formula; space group; system; method; result; experimental value
CaI2 (calcium iodide); Pnnm; -; DFT (PBEsol); Debye temperature ΘD from the average sound velocity 140.0 K; -
LaPb3; Pm-3m; at 4 GPa; DFT (PBEsol); volume per atom 27.3 A^3/atom; LaPb3 (Pm-3m) at ambient pressure: volume 29.52 Å³/atom (diffraction)
Ti2NbTaN4; Cmmm; -; DFT (PBEsol); E_form -1.54 eV/atom; -
YMgGe; P63/mmc; -; PET-OMat-S (machine-learned potential); bulk modulus K 62 GPa; -
InGaAlP3; Imm2; -; DFT (PBE); volume per atom 22.6 A^3/atom; -
KNa3Br4; Pm-3m; -; r2SCAN+rVV10; mixing energy relative to NaBr and KBr in the Fm-3m structure 42.31 meV atom⁻¹; -
NbAs2 (niobium diarsenide); C2/m; -; DFT (PBEsol); volume per atom 17.7 A^3/atom; volume 18.01 Å³/atom (295 K, diffraction)
antifluorite lithium sulfide; -; -; DFT (PBEsol); "hole effective mass (harmonic mean over directions) 0.697 m_0; G_VRH 33.71 GPa; VRH Young's modulus 80.06 GPa; c11 86.54 GPa; c12 20.77 GPa; c44 34.27 GPa"; -
Ca2N (dicalcium nitride); R-3m; +1.5% equibiaxial strain in (0001), other strain components zero; DFT (PBEsol); frequency of the lowest Γ-point optical mode (negative values denote imaginary frequencies) 165.9 cm⁻¹; -
MoCu; P4/mmm; -; DFT (PBEsol); "DOS within ~0.2 eV of EF 0.690 states/eV per atom; mean Fermi speed 5.722 10⁵ m/s; direction-averaged Drude plasma frequency 7.631 eV; in-plane Drude plasma frequency 8.734 eV; c-axis unscreened plasma energy 4.705 eV; orientationally averaged ρλ figure of merit 5.937 10⁻¹⁶ Ω m²"; -
wurtzite magnesium sulfide; -; -; DFT (PBEsol); volume per atom 22.5 A^3/atom; MgS (Fm-3m): volume 17.61 Å³/atom (diffraction)
vacancy-ordered double perovskite cesium tellurium iodide; -; -; DFT (r2SCAN); calculated bandgap energy 1.59 eV; optical gap 1.52 eV (optical)